DFT results

BaGdGe$_2$ (space group #63) was studied in PET-OMat-S (machine-learned potential), where its VRH shear modulus G equals 28.01 GPa, its modulus of elasticity (Hill average) equals 68.17 GPa, its Poisson's ratio (Voigt–Reuss–Hill average) equals 0.217, its longitudinal wave velocity of the polycrystalline aggregate equals 3.503 km/s, its v$_t$ (polycrystal) equals 2.106 km/s and its Debye temperature derived from elastic moduli equals 225.9 K. Within SevenNet-0 (machine-learned potential), YGG (Y$_3$Ga$_5$O$_{12}$) is found to have a VRH shear modulus G of 73.43 GPa, a modulus of elasticity (Hill average) of 189.7 GPa, an elastic modulus C$_{11}$ of 242.9 GPa, an elastic modulus C$_{12}$ of 106.6 GPa, an elastic modulus C$_{44}$ of 77.14 GPa and a Poisson's ratio (Voigt–Reuss–Hill average) of 0.292. As measured, Y3Ga5O12 (Ia-3d) has a shear modulus of 92 GPa (garnet, single crystal, average from measured elastic constants, Brillouin scattering), a Young's modulus of 235 GPa (garnet, single crystal, average from measured elastic constants, Brillouin scattering), a C11 of 290.3 GPa (ultrasonic velocities), a C12 of 117 GPa (garnet), a C44 of 95.5 GPa (garnet, single crystal, 300 K) and a Poisson's ratio of 0.28 (garnet, single crystal, average from measured elastic constants, Brillouin scattering). Within SevenNet-l3i5 (machine-learned potential), Nb$_2$TaMo (space group #225) (lattice fixed to that of Nb$_2$WMo) is found to have a VRH shear modulus G of 29.65 GPa, a modulus of elasticity (Hill average) of 85.30 GPa, an elastic modulus C$_{11}$ of 286.2 GPa, an elastic modulus C$_{12}$ of 203.1 GPa, an elastic modulus C$_{44}$ of 23.60 GPa and a Poisson's ratio (Voigt–Reuss–Hill average) of 0.438. Within PBEsol, IrAgS$_4$ (space group #10) is found to have a VRH shear modulus G of 42.37 GPa, a modulus of elasticity (Hill average) of 103.2 GPa, a Poisson's ratio (Voigt–Reuss–Hill average) of 0.217, a longitudinal wave velocity of the polycrystalline aggregate of 4.234 km/s, a v$_t$ (polycrystal) of 2.544 km/s and a Debye temperature derived from elastic moduli of 319.0 K. Within SOGGA, IrPd3 (space group Pm-3m) (on the lattice of IrRh3) is found to have a VRH shear modulus G of 123.4 GPa, a modulus of elasticity (Hill average) of 329.9 GPa, an elastic modulus C$_{11}$ of 436.1 GPa, an elastic modulus C$_{12}$ of 285.5 GPa, an elastic modulus C$_{44}$ of 171.9 GPa and a Poisson's ratio (Voigt–Reuss–Hill average) of 0.336. Within PET-OMat-S (machine-learned potential), Cd4Pd2GaAl (space group P-6m2) is found to have a VRH shear modulus G of 38.38 GPa, a modulus of elasticity (Hill average) of 100.1 GPa, an elastic modulus C$_{11}$ of 146.0 GPa, an elastic modulus C$_{12}$ of 72.06 GPa, an elastic modulus C$_{13}$ of 51.66 GPa and an elastic modulus C$_{33}$ of 128.7 GPa. Within r²SCAN, Ba5Sn (space group P4/mmm) (on the lattice of Ba5Ga) is found to have a VRH shear modulus G of 4.77 GPa, a modulus of elasticity (Hill average) of 12.62 GPa, an elastic modulus C$_{11}$ of 23.84 GPa, an elastic modulus C$_{12}$ of 2.90 GPa, an elastic modulus C$_{13}$ of 9.43 GPa and an elastic modulus C$_{33}$ of 16.57 GPa. Ta$_2$Pd$_2$AlIn (space group #115) was studied in PBEsol, where its VRH shear modulus G equals 68.44 GPa, its modulus of elasticity (Hill average) equals 180.1 GPa, its elastic modulus C$_{11}$ equals 261.6 GPa, its elastic modulus C$_{12}$ equals 101.0 GPa and its elastic modulus C$_{13}$ equals 125.9 GPa. Mn$_3$Ga$_4$ (space group #71) was studied in MACE-MPA-0 (machine-learned potential), where its VRH shear modulus G equals 39.69 GPa, its modulus of elasticity (Hill average) equals 102.7 GPa, its Poisson's ratio (Voigt–Reuss–Hill average) equals 0.293, its longitudinal wave velocity of the polycrystalline aggregate equals 4.315 km/s, its v$_t$ (polycrystal) equals 2.333 km/s and its Debye temperature derived from elastic moduli equals 318.4 K. Within r²SCAN+D3(BJ), CrO$_2$ (space group #160) (lattice fixed to that of MoO$_2$) (remark: doubtful: the result may have an error that comes from the set-up or the analysis) is found to have a VRH shear modulus G of 44.38 GPa, a modulus of elasticity (Hill average) of 98.20 GPa, an elastic modulus C$_{11}$ of 257.7 GPa, an elastic modulus C$_{12}$ of 68.36 GPa, an elastic modulus C$_{13}$ of -13.16 GPa and an elastic modulus C$_{44}$ of 22.56 GPa. W$_7$Ni (space group #139) was studied in EAM (force field), where its VRH shear modulus G equals 137.4 GPa, its modulus of elasticity (Hill average) equals 351.4 GPa, its elastic modulus C$_{11}$ equals 457.5 GPa, its elastic modulus C$_{12}$ equals 163.9 GPa, its elastic modulus C$_{13}$ equals 180.7 GPa and its elastic modulus C$_{33}$ equals 413.1 GPa. Within PBEsol, ScInCr$_2$O$_8$ (space group #164) is found to have a VRH shear modulus G of 17.91 GPa, a modulus of elasticity (Hill average) of 46.05 GPa, an elastic modulus C$_{11}$ of 93.08 GPa, an elastic modulus C$_{12}$ of 44.94 GPa and an elastic modulus C$_{13}$ of 17.42 GPa. BaLa$_2$CdS$_5$ (space group #140) was studied in PET-OMat-S (machine-learned potential), where its VRH shear modulus G equals 17.65 GPa, its modulus of elasticity (Hill average) equals 47.56 GPa, its elastic modulus C$_{11}$ equals 80.31 GPa, its elastic modulus C$_{12}$ equals 38.67 GPa, its elastic modulus C$_{13}$ equals 34.00 GPa and its elastic modulus C$_{33}$ equals 94.80 GPa. La$_4$ScGa$_3$O$_{12}$ (space group #2) was studied in PET-OMat-S (machine-learned potential), where its VRH shear modulus G equals 75.49 GPa, its modulus of elasticity (Hill average) equals 194.8 GPa, its Poisson's ratio (Voigt–Reuss–Hill average) equals 0.290, its longitudinal wave velocity of the polycrystalline aggregate equals 6.221 km/s, its v$_t$ (polycrystal) equals 3.383 km/s and its Debye temperature derived from elastic moduli equals 482.7 K. Within PET-OMat-S (machine-learned potential), CoNi$_{12}$Au$_3$ (space group #123) (lattice fixed to that of CoNi$_{12}$Cu$_3$) is found to have a VRH shear modulus G of 106.8 GPa, a modulus of elasticity (Hill average) of 286.5 GPa, an elastic modulus C$_{11}$ of 381.8 GPa, an elastic modulus C$_{12}$ of 264.5 GPa, an elastic modulus C$_{13}$ of 258.3 GPa and an elastic modulus C$_{33}$ of 384.0 GPa. Within PET-OMat-S (machine-learned potential), Cd$_2$PbSiP$_4$ (space group #121) is found to have a VRH shear modulus G of 28.59 GPa, a modulus of elasticity (Hill average) of 73.65 GPa, an elastic modulus C$_{11}$ of 81.94 GPa, an elastic modulus C$_{12}$ of 44.90 GPa, an elastic modulus C$_{13}$ of 45.43 GPa and an elastic modulus C$_{33}$ of 86.46 GPa. Within r²SCAN, HfSiO$_4$ (space group #65) is found to have a VRH shear modulus G of 146.3 GPa, a modulus of elasticity (Hill average) of 372.0 GPa, a Poisson's ratio (Voigt–Reuss–Hill average) of 0.272, a longitudinal wave velocity of the polycrystalline aggregate of 7.923 km/s and a v$_t$ (polycrystal) of 4.436 km/s. Experiment gives HfSiO4 (I41/amd) a Young's modulus of 297 GPa (powder, nanoindentation). Mg$_2$Cd$_2$TeSe$_3$ (space group #6) was studied in PET-OMAD-S (machine-learned potential), where its VRH shear modulus G equals 12.63 GPa, its modulus of elasticity (Hill average) equals 34.66 GPa, its maximum zone-centre vibrational frequency of the computational cell equals 284.9 cm^-1, its relative energy vs. C2 ordering equals 0.290 meV/atom, its Poisson's ratio (Voigt–Reuss–Hill average) equals 0.372 and its longitudinal wave velocity of the polycrystalline aggregate equals 3.660 km/s. BaMn$_2$F$_6$ (space group #162) was studied in MACE-MPA-0 (machine-learned potential), where its VRH shear modulus G equals 19.37 GPa, its modulus of elasticity (Hill average) equals 52.05 GPa, its elastic modulus C$_{11}$ equals 86.75 GPa, its elastic modulus C$_{12}$ equals 51.36 GPa, its elastic modulus C$_{13}$ equals 40.29 GPa and its elastic modulus C$_{33}$ equals 69.07 GPa. Zr$_2$CoNiSi$_2$ (space group #166) was studied in PET-OMat-S (machine-learned potential), where its VRH shear modulus G equals 37.02 GPa, its modulus of elasticity (Hill average) equals 101.3 GPa, its elastic modulus C$_{11}$ equals 175.7 GPa, its elastic modulus C$_{12}$ equals 110.4 GPa, its elastic modulus C$_{13}$ equals 104.6 GPa and its elastic modulus C$_{33}$ equals 170.5 GPa. Cd2HgS3 (space group Cc) was studied in PBEsol, where its VRH shear modulus G equals 17.02 GPa, its modulus of elasticity (Hill average) equals 46.73 GPa, its Poisson's ratio (Voigt–Reuss–Hill average) equals 0.373, its longitudinal wave velocity of the polycrystalline aggregate equals 3.816 km/s and its v$_t$ (polycrystal) equals 1.718 km/s. Within MACE-MPA-0+D3(BJ) (machine-learned potential), SiGeSb$_2$Se$_6$ (space group #148) (ordered R$\bar{3}$ structure with 100% unlike-atom pairs) is found to have a VRH shear modulus G of 9.95 GPa, a modulus of elasticity (Hill average) of 25.65 GPa, a maximum zone-centre vibrational frequency of the computational cell of 385.9 cm^-1, a relative energy vs. R3 ordering of -0.385 meV/atom and a Poisson's ratio (Voigt–Reuss–Hill average) of 0.290. Mg$_3$WNi$_{12}$ (space group #123) was studied in SevenNet-l3i5 (machine-learned potential), where its VRH shear modulus G equals 60.70 GPa, its modulus of elasticity (Hill average) equals 161.3 GPa, its elastic modulus C$_{11}$ equals 207.8 GPa, its elastic modulus C$_{12}$ equals 135.7 GPa, its elastic modulus C$_{13}$ equals 130.3 GPa and its elastic modulus C$_{33}$ equals 204.8 GPa. TiTaIrNi$_5$ (space group #25) was studied in r²SCAN, where its VRH shear modulus G equals 116.4 GPa, its modulus of elasticity (Hill average) equals 300.5 GPa, its Poisson's ratio (Voigt–Reuss–Hill average) equals 0.291, its longitudinal wave velocity of the polycrystalline aggregate equals 5.710 km/s, its v$_t$ (polycrystal) equals 3.102 km/s and its Debye temperature derived from elastic moduli equals 446.9 K. Within PBEsol, InSbO$_4$ (space group #65) (lattice fixed to that of BiSbO$_4$) is found to have a VRH shear modulus G of 55.11 GPa, a modulus of elasticity (Hill average) of 130.1 GPa, a Poisson's ratio (Voigt–Reuss–Hill average) of 0.180, a longitudinal wave velocity of the polycrystalline aggregate of 4.929 km/s, a v$_t$ (polycrystal) of 3.078 km/s and a Debye temperature derived from elastic moduli of 415.9 K. CsPbI$_3$ (space group #63) was studied in PBEsol, where its VRH shear modulus G equals 6.41 GPa, its modulus of elasticity (Hill average) equals 16.84 GPa, its energy per atom referenced to the Pnma structure equals 13.07 meV/atom, its Poisson's ratio (Voigt–Reuss–Hill average) equals 0.313 and its longitudinal wave velocity of the polycrystalline aggregate equals 2.090 km/s. Ca2Au4GaGe3 (space group P-4m2) was studied in MACE-MPA-0 (machine-learned potential), where its VRH shear modulus G equals 16.16 GPa, its modulus of elasticity (Hill average) equals 45.02 GPa, its elastic modulus C$_{11}$ equals 93.84 GPa, its elastic modulus C$_{12}$ equals 42.80 GPa, its elastic modulus C$_{13}$ equals 67.76 GPa and its elastic modulus C$_{33}$ equals 101.2 GPa. Within PET-OMAD-S (machine-learned potential), KNiO$_6$I (space group #149) is found to have a VRH shear modulus G of 28.55 GPa, a modulus of elasticity (Hill average) of 73.09 GPa, an elastic modulus C$_{11}$ of 167.5 GPa, an elastic modulus C$_{12}$ of 67.45 GPa, an elastic modulus C$_{13}$ of 20.28 GPa and an elastic modulus C$_{33}$ of 51.31 GPa. CdInAsS (space group R3m) was studied in PET-MAD-S 1.6 (machine-learned potential), where its VRH shear modulus G equals 20.13 GPa, its modulus of elasticity (Hill average) equals 53.96 GPa, its elastic modulus C$_{11}$ equals 88.76 GPa, its elastic modulus C$_{12}$ equals 42.15 GPa, its elastic modulus C$_{13}$ equals 37.44 GPa and its elastic modulus C$_{33}$ equals 95.85 GPa. Within PET-MAD-S 1.6 (machine-learned potential), Ga$_5$AlP$_2$Sb$_4$ (space group #5) is found to have a VRH shear modulus G of 35.55 GPa, a modulus of elasticity (Hill average) of 88.37 GPa, a Poisson's ratio (Voigt–Reuss–Hill average) of 0.243, a Vickers hardness predicted by an empirical model of 5.368 GPa, a longitudinal wave velocity of the polycrystalline aggregate of 4.587 km/s and a v$_t$ (polycrystal) of 2.673 km/s. Within r²SCAN, BaCa$_3$Mg$_4$P$_4$H$_4$ (space group #107) is found to have a VRH shear modulus G of 28.33 GPa, a modulus of elasticity (Hill average) of 70.40 GPa, an elastic modulus C$_{11}$ of 99.12 GPa, an elastic modulus C$_{12}$ of 32.51 GPa and an elastic modulus C$_{13}$ of 27.81 GPa. Within MACE-MPA-0 (machine-learned potential), Pd$_6$Cu$_2$B (space group #225) is found to have a VRH shear modulus G of 46.51 GPa, a modulus of elasticity (Hill average) of 125.8 GPa, an elastic modulus C$_{11}$ of 190.9 GPa, an elastic modulus C$_{12}$ of 118.0 GPa, an elastic modulus C$_{44}$ of 54.75 GPa and a Poisson's ratio (Voigt–Reuss–Hill average) of 0.353.